DFT results

With MACE-MPA-0+D3(BJ) (machine-learned potential), we obtain for GeSiO4 [Cmmm] (remark: without LO-TO splitting) a highest zone-center phonon of 879 cm⁻¹. Calculations on ScIn3O6 [Cm, monoclinic] with LAK (remark: doubtful: it includes the strain energy of another functional's geometry) yield a formation energy of -2.40 eV per atom. With PBE, we obtain for Ti7NiSi8 [Pm, monoclinic] (-1.5% biaxial strain in the (001) plane) a volume of 14.5 Å³ per atom. Calculations on Cd6Se5Te [Cm, monoclinic] (+0.8% biaxial strain in the (100) plane) with LDA (remark: doubtful: the gap is so narrow that the bands may be inverted) yield a hole mass (harmonic mean over directions) of 0.119 m_e. Calculations on YNbInC [P63mc] with r²SCAN yield a formation energy of -0.55 eV per atom. Calculations on Hf2ZrC3 [I4/mmm, tetragonal] with PBE yield a volume of 12.7 Å³ per atom. With PBEsol, we obtain for Ti2PdZn [P4/mmm] (on the lattice of Mn2PdZn) a mean distance to the nearest neighbour of 2.605 Å and a mean distance from the Ti site to its 14 nearest neighbours of 2.786 Å. Calculations on Ni4ZnPb [P-6m2, hexagonal] with PBE yield a lattice constant a of 4.252 Å, a lattice constant c of 5.218 Å, a density of 10.31 g/cm³ and a mean distance to the nearest neighbour of 2.453 Å. Calculations on wurtzite MgTe (+1.5% biaxial strain in the (0001) plane) with PBEsol yield a hole mass (harmonic mean over directions) of 0.386 m_e. With r²SCAN, we obtain for NaCuS [P4/nmm, tetragonal] a lowest optical phonon at the zone centre (negative if imaginary) of 83.03 cm⁻¹. Calculations on Fe3CoB4 [Pm, monoclinic] (+2% uniaxial strain along [001]) with r²SCAN yield a mean transverse strain of -0.554 %. Calculations on CSiO4 [P-3m1] with r²SCAN yield a formation energy of -1.52 eV per atom. Calculations on MgZn2O3 [P3m1] (P3m1 order with 33% unlike pairs) with HSE06@PBE yield a theoretical smallest direct gap of 2.983 eV. Experimentally, MgZn2O3 (alloy, P63mc) has a band gap of 3.99 eV (film, optical transmission). Calculations on CsO3Cl [Pnma] with HSE06@PBE yield a theoretical band gap of 7.32 eV. Calculations on rocksalt GeSe with LDA yield a shear modulus (Hill average) of 54.31 GPa, a Young's modulus (Hill average) of 129.5 GPa, an elastic constant C11 of 197.3 GPa, an elastic constant C12 of 6.68 GPa, an elastic constant C44 of 36.58 GPa and a Poisson's ratio (Hill average) of 0.193. With r2SCAN+rVV10, we obtain for AgCu2Ga [F-43m, cubic] a theoretical band gap of 0.00 eV. Calculations on B2 AuZn [Pm-3m] with PBEsol yield a density of states within about 0.2 eV of the Fermi level of 0.233 states/eV per atom and a mean Fermi velocity of 15.22 10⁵ m/s. With non-SCC DFTB (tight binding), we obtain for Si5C3 [P-43m, cubic] (+3% biaxial strain in the (001) plane) a volume of 15.7 Å³ per atom. Calculations on CuAu-ordered Ga0.5Al0.5As [P-4m2, tetragonal] with PBE+D3 (remark: without LO-TO splitting) yield a highest zone-center phonon of 365 cm⁻¹. Calculations on InTe [Fm-3m] (-3% uniaxial strain along [001]) with PET-OMat-S (machine-learned potential) yield a volume of 30.9 Å³ per atom. Experiment gives unstrained InTe (Fm-3m) a volume of 29.22 Å³/atom (diffraction). Calculations on ordered In0.5Al0.5Sb [P-4m2, tetragonal] (-2.25% biaxial strain in the (001) plane) with PBE yield a lattice constant a of 4.439 Å, a lattice constant c of 6.558 Å, a density of 4.950 g/cm³, a mean distance to the nearest neighbour of 2.727 Å, a shortest distance from Al to its first shell of neighbours of 2.694 Å and a longest distance from Al to its first shell of neighbours of 2.694 Å. Calculations on Li2AuSn [F-43m, cubic] (at 1.5 GPa) with PBEsol yield a density of states within about 0.2 eV of the Fermi level of 0.245 states/eV per atom, a mean Fermi velocity of 10.74 10⁵ m/s, a Drude plasma energy (mean over directions) of 6.824 eV and a resistivity times mean free path, ρλ (mean over directions) of 11.71 10⁻¹⁶ Ω m². With PBE, we obtain for AgCu3Ru2S6 [C2/m] a formation energy of -0.11 eV per atom. With LDA, we obtain for CaGaSnH [P3m1, trigonal] a volume of 18.8 Å³ per atom. In experiments on it, the volume is 20.68 Å³/atom (diffraction).